Compound  Space group  Case  Functional  Remark  Result  measured
RbYS4  P4/nbm, tetragonal  -  r2SCAN+rVV10  -  crystallographic density Dx 3.50 g cm⁻³; energy relative to competing phases -4 meV atom⁻¹; cohesive energy 4.37 eV per atom  -
AlTeBr  P2_1/c, monoclinic  -  r2SCAN+rVV10  -  volume per atom 32.3 Å^3/atom  -
Ca3BeTiN4  C2, monoclinic  -  DFT (r2SCAN)  -  volume per atom 13.0 Å^3/atom  -
AgErSe2  R-3m, rhombohedral  -  r2SCAN+rVV10  -  volume per atom 23.3 Å^3/atom  AgErSe2 (P212121): volume = 24.79 Å³/atom (diffraction)
cesium hexafluorotantalate  F-43m, cubic  -  DFT (r2SCAN)  -  shear elastic modulus 0.0 GPa; E-modulus 1 GPa  -
BiMg2AlO6  R3, rhombohedral  -  PBEsol, Reuss's bound at 300 K  -  BR (300 K, PBEsol) 153.9 GPa  -
alpha-palladium(II) chloride  -  -  optB86b-vdW  -  volume per atom 22.8 Å^3/atom  volume = 23.33 Å³/atom (diffraction)
U4FeSi3  I4/mcm, tetragonal  temperature: 1600  PET-OMat, by classical dynamics at 300 K  -  linear CTE at 300 K (MD, universal potential) 9.0 ppm/°C  -
Te2S3Br2  C2, monoclinic  -  r2SCAN+D4  -  magnetic moment 0.00 μB per atom  -
Cr5As3  Pnma, orthorhombic  compare: mixture  LDA against the same mixture  -  formation energy with respect to competing phases (LDA) 94 meV atom⁻¹  -
potassium metatitanate  Cmcm, orthorhombic  -  GW (G0W0@r2SCAN)  -  calculated VBM–CBM gap 6.17 eV  -
Tl2AgCuTe2  Pmn2_1, orthorhombic  -  r2SCAN+rVV10  -  calculated VBM–CBM gap 0.57 eV  -
Ti2IrB2  P4/mbm, tetragonal  -  DFT (r2SCAN)  -  crystallographic density Dx 9.29 g cm⁻³; cohesive energy 6.80 eV per atom; density of states at the Fermi level 0.42 per eV per atom  -
CsCu2IBr2  P2_1/m, monoclinic  -  r2SCAN+rVV10  -  crystallographic density Dx 5.09 g cm⁻³; energy relative to competing phases -7 meV atom⁻¹; cohesive energy 3.13 eV per atom  -
Sc2Al  P-62m, hexagonal  -  DFT (r2SCAN)  the magnetic order is undecided  magnetic moment 0.35 μB per atom  -
lithium superoxide  Pnma, orthorhombic  -  DFT (r2SCAN)  -  maximum local moment m_max 0.34 Bohr magnetons; magnetization 0.43 T; absolute DOS spin polarization at EF 100 %; FM stabilisation energy against the most favourable competing order 7 meV per magnetic atom  -
hafnium oxide  P4_2/m, tetragonal  -  DFT (r2SCAN)  -  volume per atom 19.6 Å^3/atom  HfO2 (P21/c): volume = 11.53 Å³/atom (diffraction)
Cs3PaO4  I-4m2, tetragonal  -  DFT (r2SCAN)  -  formation enthalpy -2.50 eV per atom  -
Bi11Sb  Pm, monoclinic  -  r2SCAN+D4  -  calculated minimum vertical gap of the isolated monolayer minus its band gap 0.00 eV; IP of the freestanding monolayer 4.34 eV; ΔE_vac across an isolated layer 0.10 eV; calculated ΔEg (free-standing 1L − bulk) 0.96 eV; isolated-layer net areal moment density m/A 0 μB per nm²  -
LaRuBe  P4/nmm, tetragonal  -  r2SCAN+rVV10  -  magnetic moment 0.00 μB per atom  -
Li17Mn7SeO25  C2, monoclinic  -  r2SCAN+U  -  crystallographic density Dx 3.91 g cm⁻³; energy relative to competing phases 56 meV atom⁻¹  -
Ra2SrUO6  P2_1/c, monoclinic  -  DFT (r2SCAN)  -  volume per atom 18.0 Å^3/atom  -
NaCaSb  P63/mmc  -  hybrid DFT (HSE06)  -  calculated direct gap Eg^dir 0.60 eV  -
Tl2HgO2  C2/m, monoclinic  -  r2SCAN+rVV10  -  volume per atom 21.4 Å^3/atom  -